Zn2Mo3O8 (P63mc) / PBE+U / calculated band gap 2.48 eV; vs lab value: band gap = 1.9 eV
LiBa₄Ta₃O₁₂ (No. 186) / B3LYP / static permittivity 47.5; vs lab value: LiBa4Ta3O12 (8H): static permittivity = 28 (polycrystal, 298 K)
zincochromite (zinc chromite) / HSE06+D3 / spin moment of Cr 2.44 μB
B11 TiAg / r²SCAN+D4 / energy of formation -0.05 eV/atom; vs lab value: formation enthalpy = -3.199 kJ/mol, or -0.01658 eV/atom (powder, direct synthesis calorimetry)
BiCuOSe (P4/nmm) / rev-vdW-DF2 / volume 17.4 Å³/atom
rock-salt LiCl (Fm-3m) / BEEF-vdW / energy of formation -1.96 eV/atom; vs lab value: formation enthalpy = -408.5 kJ/mol, or -2.117 eV/atom (compiled standard enthalpy)
KSb₅S₈ (No. 7) / r²SCANh / calculated least direct gap 2.41 eV; vs lab value: optical gap = 1.82 eV (crystalline)
La₁₀OSe₁₄ (No. 142) / vdW-DF-cx / volume 26.1 Å³/atom; vs lab value: volume = 26.70 Å³/atom (293 K, diffraction)
cotunnite-type tin(II) chloride (No. 62) / r²SCAN+D3 / volume 26.6 Å³/atom; vs lab value: volume = 26.49 Å³/atom (diffraction)
Mn7SiO12 (I41/acd) / r²SCAN+U / isotropic shear modulus 66.4 GPa / isotropic Young's modulus 178 GPa / isotropic Poisson's ratio 0.338 / elastic constant C11 276 GPa / elastic constant C12 128 GPa / elastic constant C13 133 GPa
Ba4Ga4SnSe12 (P-421c), on the r2SCAN+rVV10 structure / HSE06 with spin-orbit coupling / calculated band gap 2.29 eV; vs lab value: band gap = 2.16 eV (tetragonal)
Ca₃Cr₂Si₃O₁₂ (No. 230) / optB86b-vdW / isotropic shear modulus 88.7 GPa / isotropic Young's modulus 223 GPa / isotropic Poisson's ratio 0.258 / elastic constant C11 293 GPa / elastic constant C12 84.7 GPa / elastic constant C13 84.7 GPa; vs lab value: shear modulus = 92 GPa (uvarovite, garnet, single crystal, 298 K), C11 = 304 GPa (uvarovite, garnet, single crystal, 298 K), C12 = 91 GPa (uvarovite, garnet, single crystal, 298 K)